Calculated properties

Compound, Symmetry, Case, measured, Theory, Remark, Result
AlInSb2, P3m1, -, -, GGA-PBEsol, -, volume 29 Å³/atom
β-NaS, P63/mmc, -1.5% biaxial strain in the (11-20) plane, unstrained NaS (R-3m): volume = 26.23 Å³/atom (diffraction), PET-MAD-S 1.6 (machine-learned potential), -, volume 21 Å³/atom
BeZn3S4 (beryllium zinc sulfide), "P3m1, #156", +2% isotropic strain within the (11-20) plane, -, r²SCAN, -, "hole mass (harmonic mean over directions) 0.542 m_e; energy relative to the unstrained cell 6.876 meV/atom; mean in-plane stress, positive in tension 3.082 GPa"
La2YAl3O9 (lanthanum yttrium aluminum oxide), "P-3m1, #164", -, -, GGA-PBE, -, lowest optical phonon at the zone centre (negative if imaginary) -174.7 cm⁻¹
CaC6 (calcium carbide), "Pm-3m, #221", -, -, MS2, -, density of states within about 0.2 eV of the Fermi level 0.509 states/eV per atom
CuSbS2, R3m, on the lattice of CuSbSe2, -, DFT-LDA, -, density of states within about 0.2 eV of the Fermi level 0.381 states/eV per atom; mean Fermi velocity 3.459 10⁵ m/s
VPtSSe3, "P3m1, #156", -, -, DFT-LDA, -, calculated band gap 0.0 eV
MgGeO2, "P4mm, #99", under 6 GPa, -, HSE06@PBE, "doubtful: the step to a band edge, which was taken from another method's bands, may not hold here", calculated band gap 2.0 eV
ordered GaAs0.75P0.25, "Cm, #8", -2% isotropic strain within the (001) plane, "GaAs0.75P0.25 (alloy, F-43m): electron mass = 0.15 m_e (5.7e+18 carriers per cm³, 300 K, n-type, reflectivity and Faraday rotation)", GGA-PBEsol, -, electron effective mass 0.14 m_e
intermetallic Fe2CoNi, "P4/mmm, #123", -, -, SevenNet-0 (machine-learned potential), -, volume 11 Å³/atom
ordered MoSe0.5Te1.5, "P3m1, #156", +1% [11-20] uniaxial strain, -, HSE06@PBE, -, calculated smallest direct gap 1.402 eV
WC-type VN, "P-6m2, #187", -, VN (Fm-3m): volume = 8.77 Å³/atom (diffraction), PET-OMat-S (machine-learned potential), -, volume 9 Å³/atom
PtO2 (platinum oxide), -, 2D sheet, -, rVV10, -, ionization potential 7.0 eV
intermetallic RuNiAl4, "R-3m, #166", -, -, vdW-DF-cx, doubtful: it includes the strain energy of another functional's geometry, formation energy -0.3 eV/atom
PtNi3Ti2Si2, Pm, -, -, SevenNet-l3i5 (machine-learned potential), -, volume 13 Å³/atom
NaMnO2 (sodium manganese oxide), "P-1, #2", under 4.5 GPa, "NaMnO2 (P-1) at ambient pressure: ordered moment = 2.92 μB (for Mn, neutron powder diffraction)", AM05, -, largest spin moment on one atom 3.512 μB
ordered Sn0.5Ge0.5O, "P4/nmm, #129", -, -, DFT-LDA, -, calculated band gap 0.4 eV
SnGa4Se7 (tin gallium selenide), "Pc, #7", +1% [001] uniaxial strain, unstrained SnGa4Se7 (Pc): band gap = 2.55 eV, vdW-DF-C09, -, calculated band gap 1.7 eV
In2SbBr, -, sheet, -, RPBE, -, calculated band gap 1.1 eV
VZrCN, "R3m, #160", -, -, PET-OMAD-S (machine-learned potential), -, lowest optical phonon at the zone centre (negative if imaginary) 176.1 cm⁻¹
Zn4SnSiO8, "I-4, #82", -1% isotropic strain within the (110) plane, -, PET-OMat-S (machine-learned potential), -, "energy relative to the unstrained cell 1.407 meV/atom; mean in-plane stress, positive in tension -1.728 GPa"
intermetallic HfCo4Al8, "I4/mmm, #139", -, -, DFT-LDA, -, density of states within about 0.4 eV of the Fermi level 0.624 states/eV per atom
Li2CaSiO4, "P3_121, #152", -1.2% [0001] uniaxial strain, -, GGA-PBEsol, -, "hole mass (harmonic mean over directions) 3.707 m_e; energy relative to the unstrained cell 0.950 meV/atom; uniaxial stress, positive in tension -2.122 GPa"
4H-SrMnO3, P63/mmc, -, "SrMnO3 (Pm-3m): ordered moment = 2.6 μB (for Mn, 77 K, neutron diffraction)", LAK, not the ground state, largest spin moment on one atom 2.824 μB
intermetallic Au2Cu2InAl, "P-6m2, #187", -, -, GGA-PBE, -, calculated band gap 0.0 eV
In4PAs2Sb, "Amm2, #38", [001]–[100] shear strain: +4.5%, -, SevenNet-0 (machine-learned potential), -, energy relative to the unstrained cell 3.230 meV/atom; shear stress 0.759 GPa
BaGe, Cmcm, -1% uniaxial strain along [001], -, GGA-PBEsol, doubtful, mean Fermi velocity 3.016 10⁵ m/s
HfTaO4 (hafnium tantalum oxide), "P-4m2, #115", -, -, revPBE, -, formation energy -2.8 eV/atom
Sr2Ni3O5, Immm, -, -, r²SCAN, -, largest spin moment on one atom 1.550 μB
B2NAs, "P-6m2, #187", -, -, GFN1-xTB (tight binding), doubtful: it relaxed to a cell whose proportions differ from the given one's by over 8%, volume 12 Å³/atom
AlBN2, "Pmc2_1, #26", "+3% strain along the [100] axis, no transverse cell relaxation", -, GGA-PBEsol, -, static dielectric constant 13
ZrGe2Si3N8, "C2, #5", -, -, GGA-PBEsol, -, density 4.683 g/cm³; mean distance to the nearest neighbour 1.771 Å; lattice constant a 9.540 Å; lattice constant b 6.676 Å; lattice constant c 6.518 Å; β of the conventional cell 132.3 °